| crystal | space group | system | method | calculated min. direct gap [eV] | expt. |
|---|---|---|---|---|---|
| calcium thioaluminate (CaAl<sub>2</sub>S<sub>4</sub>) | I422, #97 | uniaxial strain ε = +1.6% along [100] | GW (G₀W₀@r2SCAN) | 5.623 | unstrained CaAl2S4 (Fddd): band gap 4.83 eV (single crystal, 13 K, optical absorption) |
| N4 Sr1 Ti2 Zn1 | P4mm, #99 | - | r2SCAN-L | 0.509 | - |